LiY2Al (Fm-3m) / GGA-PBEsol / atomic volume: 23.6 Å^3/atom
hematite (Fe2O3) / GGA-PBEsol (remark: doubtful: the run may have ended in a false, metastable or unconverged electronic or spin state) / atomic volume: 9.4 Å^3/atom [observed: volume = 10.06 Å³/atom (diffraction)]
orthorhombic MgZn3O4 (Amm2, #38) / PET-OMat-S (machine-learned potential) / atomic volume: 12.3 Å^3/atom
trigonal Hg3SSeTe (P3m1, #156) / GGA-PBE / atomic volume: 31.5 Å^3/atom
cubic Ag2O (Pn-3m) / SevenNet-0 (machine-learned potential) / atomic volume: 18.9 Å^3/atom [observed: volume = 17.98 Å³/atom (diffraction)]
cubic Nb3Co (Pm-3n, #223) / PET-OMat-S (machine-learned potential) / atomic volume: 16.5 Å^3/atom
monoclinic SnSi7 (Pm, #6), (100) plane strained biaxially by +1.5% / GGA-PBE / atomic volume: 22.6 Å^3/atom
CdHgSe2 (P3m1) / Stillinger-Weber (force field) / atomic volume: 27.9 Å^3/atom
monoclinic OsIrSe4 (P2/m, #10), under 1 GPa / DFT-LDA / atomic volume: 19.4 Å^3/atom
tetragonal Ba3Zr2HfO9 (P4/mmm, #123) / SevenNet-0 (machine-learned potential) / atomic volume: 15.2 Å^3/atom
rhombohedral SnGe4Se3Te2 (R3m, #160) / GGA-PBEsol / atomic volume: 24.4 Å^3/atom
tetragonal Ba2VNbO6 (P4/mmm, #123), uniaxial strain ε = +0.75% along [001] / MACE-MPA-0 (machine-learned potential) / atomic volume: 14.1 Å^3/atom
NiCuAl2 (P4/mmm) / GGA-PBE / atomic volume: 12.7 Å^3/atom
monoclinic InSc3O6 (Cm, #8) / GGA-PBEsol / atomic volume: 12.3 Å^3/atom
monoclinic Bi4PO4Cl (C2/m, #12) / GGA-PBE / atomic volume: 19.5 Å^3/atom
tetragonal CdPbSe2 (P4mm, #99) / r²SCAN+rVV10 / atomic volume: 27.7 Å^3/atom
rock-salt ZnS (Fm-3m, #225) / GGA-PBE / atomic volume: 16.6 Å^3/atom [observed: ZnS (16-layer polytype, P63mc): volume = 19.78 Å³/atom (diffraction)]
tetragonal TaTiC2 (P4/mmm, #123) / r2SCAN meta-GGA / atomic volume: 10.7 Å^3/atom
BaReBi2 (I-4m2) / GGA-PBE / atomic volume: 30.8 Å^3/atom
trigonal CdZnSe2 (P3m1, #156) / PET-OMat-S (machine-learned potential) / atomic volume: 26.7 Å^3/atom
monoclinic Pb2Ge2S3Se3 (C2/m, #12) / rev-vdW-DF2 / atomic volume: 24.5 Å^3/atom
cubic ZrO2 (Fm-3m, #225) / CHGNet 0.3.0 (machine-learned potential) / atomic volume: 11.4 Å^3/atom [observed: volume = 10.99 Å³/atom (diffraction)]
hexagonal WMoTe4 (P-6m2, #187) / DFT-LDA / atomic volume: 23.8 Å^3/atom
face-centered cubic Au / GGA-PBE / atomic volume: 18.0 Å^3/atom [observed: volume = 16.96 Å³/atom (diffraction)]
trigonal NbVC (P3m1, #156) / GGA-PBE / atomic volume: 12.6 Å^3/atom
Pt2Ni2GeSi3 (Pm), +0.5% uniaxial strain along [010] / GGA-PBEsol / atomic volume: 13.7 Å^3/atom
orthorhombic Au3Cu3Sn2 (Amm2, #38), uniaxial strain ε = -3% along [010] / PET-OMat-S (machine-learned potential) / atomic volume: 17.4 Å^3/atom
trigonal NaLiS2 (P3m1, #156) / GGA-PBEsol / atomic volume: 19.0 Å^3/atom
CaPbZr2O6 (P4/mmm) / MACE-MPA-0 (machine-learned potential) / atomic volume: 14.6 Å^3/atom
trigonal Fe2Co5Pd3 (P3m1, #156) / EAM (force field) / atomic volume: 12.5 Å^3/atom
tetragonal LiGdOS (P4/nmm, #129), (001) plane strained biaxially by -1% / MACE-MPA-0 (machine-learned potential) / atomic volume: 16.2 Å^3/atom
tetragonal Sr2AsH (P4/mmm, #123), (001) plane strained biaxially by -3% / GGA-PBE / atomic volume: 25.3 Å^3/atom